First-principles data

Q: What does DFT-r2SCAN give for BBi<sub>5</sub>Ga<sub>3</sub>In (R3m)?
A: The theoretical band-gap energy is 0.00 eV.

Task: estimate the GFN1-xTB (tight binding) result for tungstenite (S<sub>2</sub>W) (P6<sub>3</sub>/mmc) ([1-100] axis strained uniaxially by -4.5%) (remark: doubtful: it relaxed to a cell whose proportions differ from the given one's by over 8%).
Answer: theoretical band-gap energy 1.84 eV
In experiments on S2W (layered van der Waals crystal, P63/mmc), the band gap is 1.4 eV (300 K, ionic liquid-gated ambipolar transistor transfer curves).